Computed values

Crystal; Space group; Case; Method; Result; observed
GeSi3O8; C2; -2.25% biaxial strain in the (001) plane; PBE0@PBE; calculated band gap 7.56 eV; -
NbMoSe4; -; ultrathin sheet; GFN1-xTB (tight binding); density of states within about 0.2 eV of the Fermi level 0.731 states/eV per atom; -
carbon; Fd-3m; -; r²SCAN; volume 5.7 Å³ per atom; volume = 5.67 Å³/atom (313 K, diffraction)
MnFe2Ga; I4/mmm; biaxial ε∥ = +0.75%, (001) plane; WC; net moment 0.00 μB per atom; -